compound & space group & case & functional & remark & result & measured \\
\hline
Al$_{5}$Bi$_{3}$Ga$_{2}$N$_{4}$ & No. 160 & - & hybrid DFT (HSE06) & - & calculated band gap 0.00 eV & - \\
Mo & Im-3m & -1.5% biaxial strain in the (111) plane & DFT (r2SCAN) & - & calculated band gap 0.00 eV & unstrained Mo (Im-3m): band gap = 0 eV (a metal, no gap) \\
zinc-blende ZnSe & F-43m & +2.4% shear strain between [110] and [001] & WC & - & calculated smallest direct gap 1.249 eV & unstrained ZnSe (F-43m): band gap = 2.6 eV (0 K) \\
orthorhombic Ba1 Ni1 O2 & Cmcm & +0.8% equibiaxial strain in (100) & MACE-MPA-0 (machine-learned potential) & - & volume 16.8 Å³ per atom & unstrained Ba1 Ni1 O2 (Cmcm): volume = 15.66 Å³/atom (diffraction) \\
Ba$_{2}$Br$_{6}$KTl & No. 146 & - & DFT (PBEsol) & - & onset of strong absorption (10 per μm) 4.307 eV; reflectance at 589 nm 10.18 %; refractive index at 589 nm 1.937; extinction coefficient at 589 nm 0.000; refractive index at 193 nm 1.660; extinction coefficient at 193 nm 1.314 & - \\
In$_{7}$Ti & No. 225 & - & hybrid DFT (HSE06) & - & lowest optical phonon at the zone centre (negative if imaginary) 31.54 cm⁻¹ & - \\
PtTa$_{8}$ & No. 139 & - & r²SCAN+D3(BJ)-ATM & - & energy of formation -0.21 eV per atom & - \\
O$_{6}$V$_{2}$Zr & No. 8 & FM configuration & DFT (PBEsol) & - & largest spin moment on one atom 1.117 μB & - \\
BaCLa & No. 129 & - & DFT (r2SCAN) & - & volume 31.6 Å³ per atom & - \\
YGe & F-43m & - & SCAN & doubtful: it includes the strain energy of another functional's geometry & energy of formation 0.09 eV per atom & - \\
MoO$_{6}$TiV & No. 163 & keeping the TiMoTaO$_{6}$ lattice & DFT (r2SCAN) & - & net moment 0.33 μB per atom & - \\
AgBa$_{6}$Ni & No. 163 & - & DFT (r2SCAN) & - & elastic constant C33 25.09 GPa; elastic constant C44 5.43 GPa; Poisson's ratio (Hill average) 0.272; longitudinal speed of sound in a polycrystal 2.237 km/s; transverse speed of sound in a polycrystal 1.253 km/s; elastic Debye temperature 111.2 K & - \\